{"formula": "Si2CGe", "sg": "P3m1", "case": "-0.5% equibiaxial strain in (0001)", "xc": "PBEsol", "density of electronic states g(E) within roughly 0.4 eV on either side of the Fermi level [states/eV per atom]": 0.209, "strain energy [meV per atom]": 0.684, "mean in-plane stress σ_∥ (positive = tensile) [GPa]": -0.951}
{"formula": "AlB5N3P3", "sg": "Cm", "xc": "r²SCAN", "electron band mass [m_e]": 0.52}
{"formula": "RbH2PO3Te", "sg": "Cm", "xc": "PBE0@PBE", "computed direct gap E_g,dir [eV]": 4.729}
{"formula": "bismuth monotelluride (BiTe)", "sg": "Fm-3m", "xc": "GFN1-xTB (tight binding)", "K_0 [GPa]": 98}
{"formula": "Na3Nd3CoP4", "sg": "P6_3mc", "xc": "PBE", "ΔE_f [eV/atom]": -0.8}
{"formula": "ordered Hg0.5Zn0.5S", "sg": "R3m", "xc": "PBEsol", "cell volume per atom [Å3/atom]": 22}
{"formula": "BiAlO3", "sg": "R3m", "case": "+2.4% equibiaxial strain in (0001)", "xc": "revTPSS", "strain energy [meV per atom]": 14.03, "mean in-plane stress σ_∥ (positive = tensile) [GPa]": 8.340}
{"formula": "ordered WSe1.5Te0.5", "sg": "P3m1", "case": "+0.5% equibiaxial strain in (0001)", "xc": "optB88-vdW", "cell volume per atom [Å3/atom]": 23}
{"formula": "SrMg2", "sg": "Cmcm", "xc": "PBE", "density of electronic states g(E) within roughly 0.4 eV on either side of the Fermi level [states/eV per atom]": 0.680, "relative total energy (P63/mmc phase taken as zero) [meV per atom]": 78.42}
{"formula": "C5Si7", "sg": "P3m1", "xc": "optB88-vdW", "remark": "doubtful: it includes the strain energy of another functional's geometry", "ΔE_f [eV/atom]": 0.5}
{"formula": "Cu2CdGeSe4", "sg": "I-42m", "xc": "SevenNet-l3i5+D3(BJ) (machine-learned potential)", "remark": "without LO-TO splitting", "highest optical phonon frequency at Γ [cm⁻¹]": 259, "experimental value": "Cu2CdGeSe4 (Pmn21): highest zone-centre phonon = 277 cm⁻¹ (powder, 295 K, micro-Raman)"}
{"formula": "NiZn", "sg": "P-6m2", "xc": "PBE", "remark": "doubtful", "average band velocity magnitude at E_F [10⁵ m/s]": 4.353}
{"formula": "ordered Ba0.5Sr0.5HfO3", "sg": "Fm-3m", "case": "in the BaSrTi2O6 lattice", "xc": "r²SCAN", "computed VBM–CBM gap [eV]": 4.5}
{"formula": "MnFe", "sg": "Pm-3m", "xc": "BLYP", "cell volume per atom [Å3/atom]": 12}
{"formula": "MnCoB8", "sg": "P2/m", "case": "+3% biaxial strain in the (001) plane", "xc": "SevenNet-l3i5 (machine-learned potential)", "strain energy [meV per atom]": 17.75, "mean in-plane stress σ_∥ (positive = tensile) [GPa]": 12.61}
{"formula": "Si3CSn2", "sg": "P3m1", "case": "at 4 GPa", "xc": "PBEsol", "unit cell dimension a [Å]": 3.728, "lattice parameter c [Å]": 9.778, "ρ [g/cm^3]": 4.707, "mean nearest-neighbour distance [Å]": 2.227, "shortest Si nearest-neighbour distance [Å]": 1.871, "largest Si–ligand distance in the first coordination shell [Å]": 2.505}